Calculated properties

formula  space group  system  theory  remark  volume [Å³/atom]  experiment
Ta3Nb4N7  I4/mmm  I4/mmm-type order, 19% pairs of dissimilar atoms  GGA-PBE  -  10.8  -
Pd5TlAs  P4/mmm  -  r2SCAN meta-GGA  -  16.6  -
LaPdGa2  Cmmm  under an applied pressure of 9 GPa  PET-OMAD-S (machine-learned potential)  -  18.9  -
argutite (germanium dioxide)  -  -  DFT-LDA  -  9.2  volume 9.26 Å³/atom (diffraction)
NaCoMnF6  P42nm  -  PBE+U  -  12.7  -
sodium carbonate  C2/m  -  DFT-LDA  -  10.6  volume 11.52 Å³/atom (diffraction)
SiGe3  P-6m2  -  GFN1-xTB (tight binding)  -  23.7  -
gallium nitride  -  -1% (0001) biaxial strain  GFN1-xTB (tight binding)  -  12.8  unstrained GaN (P63mc): volume 11.52 Å³/atom (diffraction)
CrNbS4  P-6m2  under an applied pressure of 4 GPa  rVV10  doubtful  17.2  -
magnesium silicon phosphide  Pna21  -  MACE-MPA-0 (machine-learned potential)  -  21.2  MgSiP2 (I-42d): volume 20.65 Å³/atom (diffraction)
BST50  Amm2  -  SevenNet-l3i5 (machine-learned potential)  -  12.9  -
LaAgOSe  I41md  -  GGA-PBEsol  -  19.5  -
FeB-type titanium monosilicide  Pnma  +2% (001) biaxial strain  PET-OMat-S (machine-learned potential)  -  15.4  -
Ti3MoSi3Ge  Pm  +1.5% (001) biaxial strain  GGA-PBE  -  15.2  -
WMo  Cmmm  +1.5% (010) biaxial strain  EAM (force field)  -  16.1  -
Zn5S3SeTe  Imm2  -0.5% (001) biaxial strain  Stillinger-Weber (force field)  -  22.2  -